brownmillerite Sr2Fe2O5 (Ima2): calculated and measured properties

Highest zone-center phonon (calculated without LO-TO splitting)
- calculated, r2SCAN+U: 695 cm⁻¹
- calculated, r2SCAN+U+rVV10: 699 cm⁻¹
- measured: 660 cm⁻¹ (Raman)

Volume
- calculated, r²SCAN: 13.48 Å³/atom
- calculated, r2SCAN+U+rVV10: 13.46 Å³/atom
- calculated, r2SCAN+U: 13.6 Å³/atom
- calculated, r2SCAN+rVV10: 13.34 Å³/atom
- calculated, GGA-PBE: 13.76 Å³/atom
- measured: 13.57 Å³/atom (diffraction)

Formation energy
- calculated, GGA-PBE: -2.047 eV/atom
- calculated, r2SCAN+U+rVV10: -2.425 eV/atom
- calculated, r2SCAN+rVV10: -2.438 eV/atom
- calculated, r²SCAN: -2.388 eV/atom
- calculated, r2SCAN+U: -2.415 eV/atom
- measured: -509.6 kcal/mol, or -2.455 eV/atom (formation enthalpy, 298 K)

Néel temperature
- calculated, r²SCAN: 669 K
- calculated, r2SCAN+U fit to orders, Monte Carlo: 596 K
- measured: 700 K